Calculated properties

With LDA, we obtain for ordered LiLuPdSi₀.₅Ge₀.₅ [R3m, No. 160] (remark: doubtful: it includes the strain energy of another functional's geometry) a formation enthalpy of -0.8 eV per atom. Calculations on RuMo₄Ni [P3m1, No. 156] (under 7.5 GPa pressure) with r²SCAN yield a mean atomic volume of 14 Å³/atom. With SevenNet-0 (machine-learned potential), we obtain for NbMo₂CrN₄ [P3m1, No. 156] (ordered P3m1 structure with 14% unlike-atom pairs) an energy measured from that of the P3m1 ordering with an unlike-pair fraction of 9% of -18.91 meV/atom. Calculations on BaYCo2O5 [P4/mmm] (spins ferromagnetic) with HSE06 yield a maximum local spin moment of 2.923 μB. With r2SCAN+SOC, we obtain for HfTi₂W₂N₅ [R3m, No. 160] a near-Fermi-level density of states (DOS, window half-width ≈ 0.2 eV) of 0.467 states/eV per atom. Calculations on D024 TiPt3 [P63/mmc] (+1.5% biaxial strain in the (10-10) plane) with SCAN yield a calculated band-gap energy of 0.0 eV. Calculations on SNF₃ [Pnma, No. 62] with vdW-DF-cx yield a hole eff. mass (directional harmonic avg.) of 3.073 mₑ. With rVV10, we obtain for C₁₀H₆Br₂AgI₄N₂ [P-1, No. 2] a mean atomic volume of 18 Å³/atom. Calculations on CuInSnTeSe3 [P1] (-1.2% uniaxial strain along [010]) with r²SCAN yield a strain energy of 0.378 meV/atom and a uniaxial stress (tension positive) of -0.326 GPa. With r2SCAN+D3(BJ), we obtain for HfPt₂Se₄Te₂ [Cm, No. 8] (biaxially strained by -1% in the (001) plane) (remark: doubtful: the gap is so narrow that the bands may be crossed or inverted) a calculated direct gap E_g,dir of 0.358 eV. With r²SCAN, we obtain for SrPd₂Si₂ [P4/nmm, No. 129] a near-Fermi-level density of states (DOS, window half-width ≈ 0.2 eV) of 0.429 states/eV per atom. With PBEsol+D3(BJ), we obtain for InGa₂Al₃N₆ [P3m1, No. 156] a calculated band-gap energy of 1.1 eV. Measurements on ZnSnO3 (R-3) find an optical gap of 3.7 eV (at an unstated temperature, by optical absorption). Calculations on ilmenite-type ZnSnO₃ with B3LYP yield a calculated band-gap energy of 3.6 eV. With r²SCAN, we obtain for Rb2AgBr7 [I4/mmm] a mean atomic volume of 36 Å³/atom. With rSCAN, we obtain for Au₂GeSe₃ [Imm2, No. 44] a calculated band-gap energy of 0.0 eV. Calculations on SrRhHgGa2 [P4/mmm] with rSCAN yield a near-Fermi-level density of states (DOS, window half-width ≈ 0.2 eV) of 0.555 states/eV per atom.